Crystal  Symmetry  System  Functional  Remark  Result  expt.
monoclinic Mg2V3O8  #12  -  GAM  -  largest spin moment on one atom 1.017 μB  -
hexagonal WMo2S6  #187  -  LDA  -  volume 17 Å³ per atom  -
tetragonal ordered Mg0.5Cd0.25Zn0.25Te  #121  -  GLLB-SC  -  calculated smallest direct gap 2.755 eV  -
monoclinic MgSn2PbTe4  #10  -  PBE0  -  calculated band gap 0.8 eV  -
hexagonal MoClI3  #186  at the lattice parameters of HfClI3  rev-vdW-DF2  -  net moment 0.4 μB per atom  -
orthorhombic KLa2MnO5  #71  magnetic moments in a 120° spiral  GGA-PBEsol  -  net moment 0.0 μB per atom  -
tetragonal ordered Ba3Mg0.5Hg0.5  #139  -  MS-B86bl  doubtful: it includes the strain energy of another functional's geometry  energy of formation -0.1 eV per atom  -
hexagonal Li2NbVS4  #187  -  GGA-PBEsol  without LO-TO splitting  top optical phonon 460 cm⁻¹  -
Ni5GaP  P4/mmm  -  HSE  -  lowest optical phonon at the zone centre (negative if imaginary) 137.3 cm⁻¹  -
orthorhombic Ti3Sn  -  biaxial ε_∥ = -3%, (001) plane  GGA-PBEsol  -  density of states within about 0.2 eV of the Fermi level 0.933 states/eV per atom; energy relative to the unstrained cell 25.56 meV/atom; mean in-plane stress, positive in tension -8.372 GPa  -
rhombohedral Sc4PtNi2Ga  #166  -  r²SCAN  -  bulk modulus 116 GPa  -
monoclinic In4HgSe3  #13  at the lattice parameters of In4HgTe3  GGA-PBEsol  -  density of states within about 0.4 eV of the Fermi level 0.351 states/eV per atom  -
MgCdZn2O4  R3m  +2% biaxial strain in the (11-20) plane  MACE-MPA-0 (machine-learned potential)  -  energy relative to the unstrained cell 6.047 meV/atom; mean in-plane stress, positive in tension 3.610 GPa  -
YAlO3  R-3c  -  AM05  -  energy of formation -3.5 eV per atom  YAlO3 (perovskite, Pnma): formation enthalpy -1813.4 kJ/mol, or -3.7589 eV/atom (298 K)
orthorhombic Ti2Ir7  #69  -  GGA-PBEsol  -  lowest optical phonon at the zone centre (negative if imaginary) -91.73 cm⁻¹  -
hexagonal Zr3O  #182  biaxial ε_∥ = +1%, (0001) plane  GGA-PBEsol  -  volume 18 Å³ per atom  unstrained Zr3O (R-3c): volume 17.83 Å³/atom (diffraction)
triclinic AgAu3Hg4S4  #2  -  HSE  -  calculated smallest direct gap 1.981 eV  -
high-pressure clinoenstatite (MgSiO3)  C2/c  +1% biaxial strain in the (100) plane  r²SCAN  doubtful  hole mass (harmonic mean over directions) 2.779 m_e  -
trigonal ordered V3Te0.5Se0.5  #147  -  GGA-PBEsol  -  density of states within about 0.4 eV of the Fermi level 0.635 states/eV per atom; energy relative to the Pm-3 order -11.44 meV/atom  -
monoclinic In2HfBr2I4  #12  +3% (100) biaxial strain, out-of-plane dimension fixed  BEEF-vdW  -  calculated smallest direct gap 2.217 eV  -
1T-platinum disulfide  #164  -  LDA  doubtful: it relaxed to a cell whose proportions differ from the given one's by over 8%  volume 16 Å³ per atom  volume 18.26 Å³/atom (diffraction)
tetragonal Sc3IrRhPb  #99  -  PET-OMat-S (machine-learned potential)  -  volume 20 Å³ per atom  -
orthorhombic Ag2CdGeS4  #31  -  GGA-PBEsol  -  median energy of the optical transitions 4.819 eV  -
rhombohedral ordered Mg0.25Hg0.5Zn0.25Te  #160  -  HSE  -  calculated smallest direct gap 0.979 eV  -
monoclinic ordered OsAl1.5Ga0.5  #5  -  r²SCAN  -  mean distance from the Os site to its 10 nearest neighbours 2.649 Å  -
TiCoGe  P-62m  +1.6% uniaxial strain along [0001]  r²SCAN  -  density of states within about 0.2 eV of the Fermi level 0.625 states/eV per atom; spin polarisation near the Fermi level 15.69 %; largest spin moment on one atom 0.525 μB  -
cubic Lu3SnC  #221  -  GGA-PBEsol  -  density of states within about 0.2 eV of the Fermi level 0.390 states/eV per atom; shear modulus (Hill average) 75.68 GPa; Young's modulus (Hill average) 180.5 GPa; elastic constant C11 218.5 GPa; elastic constant C12 37.41 GPa; elastic constant C44 67.12 GPa  -
epsilon-titanium monoxide  -  -  LDA  -  density of states within about 0.2 eV of the Fermi level 0.154 states/eV per atom  -
trigonal ordered Hg0.125Mg0.875S0.75Se0.25  #156  -  GGA-PBEsol  -  hole mass (harmonic mean over directions) 0.476 m_e  -
tetragonal Zr4Pd4In2BiSb  #82  +1.5% (001) biaxial strain, out-of-plane dimension fixed  GGA-PBEsol  -  calculated band gap 0.4 eV  -
cubic MnZn12  #204  -  BLYP  -  density of states within about 0.4 eV of the Fermi level 0.407 states/eV per atom; spin polarisation near the Fermi level -10.72 %; largest spin moment on one atom 2.715 μB  -
rhombohedral Nb3Ru4In  #166  +1.5% (0001) biaxial strain, out-of-plane dimension fixed  rMS-RPBEl  -  density of states within about 0.2 eV of the Fermi level 1.128 states/eV per atom  -